Calculated properties

GFN1-xTB (tight binding) gives CuPt-ordered Ga2PAs a mean atomic volume of 23.1 Å3/atom. DFT-LDA predicts that h-BN (#194) ((0001) in-plane biaxial strain of -1.5%) has a mean atomic volume of 8.5 Å3/atom. When unstrained BN (P63/mmc) is measured, the volume is 9.04 Å³/atom (diffraction). GGA-PBE predicts that TiO2 (P6222) has a mean atomic volume of 20.2 Å3/atom. When TiO2 (P42/mnm) is measured, the volume is 10.39 Å³/atom (300 K, diffraction). LAK gives intermetallic TiMoIr3Co3 (#115) ((001) in-plane biaxial strain of +1%) a mean atomic volume of 13.5 Å3/atom. GGA-PBEsol predicts that the zinc tantalum oxide ZnTa2O6 (#12) (P = 15 GPa) has a mean atomic volume of 11.0 Å3/atom. Experimentally, ZnTa2O6 (Pbcn) at ambient pressure has a volume of 11.32 Å³/atom (diffraction). rigid-ion Morse (force field) gives the barium strontium titanium oxide BaSrTi2O6 (#25) (P = 3 GPa) (remark: doubtful) a mean atomic volume of 12.2 Å3/atom. PET-OMat-S (machine-learned potential) gives the magnesium zinc telluride MgZnTe2 (#160) (P = 0.5 GPa) a mean atomic volume of 31.6 Å3/atom. GGA-PBE gives the scandium thallium selenide ScTlSe2 (#166) (uniaxial [0001] strain of -2.4%) a mean atomic volume of 26.5 Å3/atom. PBE+D3(BJ) gives Al2SSe2 (#156) (P = 3 GPa) a mean atomic volume of 19.1 Å3/atom. GGA-PBEsol gives the barium copper molybdenum selenide Ba2CuMoSe6 (#87) a mean atomic volume of 25.2 Å3/atom. GGA-PBE gives SnGeN2 (Ima2) (+0.5% biaxial strain in the (001) plane) a mean atomic volume of 14.5 Å3/atom. MACE-MPA-0 (machine-learned potential) gives the tin zirconium titanium oxide Sn2ZrTiO6 (#25) (uniaxial [010] strain of +1.5%) a mean atomic volume of 14.9 Å3/atom. GGA-PBEsol gives In3Ga3PAs5 (Pmm2) (-0.75% uniaxial strain along [001]) a mean atomic volume of 24.8 Å3/atom. GGA-PBE gives intermetallic VW (#65) ((001) in-plane biaxial strain of -1.5%) a mean atomic volume of 14.6 Å3/atom. GGA-PBEsol gives the indium bromide InBr (#221) a mean atomic volume of 29.7 Å3/atom. In the lab, InBr (Cmcm) shows a volume of 32.67 Å³/atom (diffraction). r²SCAN gives the strontium cobalt oxide Sr2Co2O5 (#123) (spin polarisation off) a mean atomic volume of 11.7 Å3/atom. Experiment gives Sr2Co2O5 (Ima2) a volume of 13.36 Å³/atom (diffraction).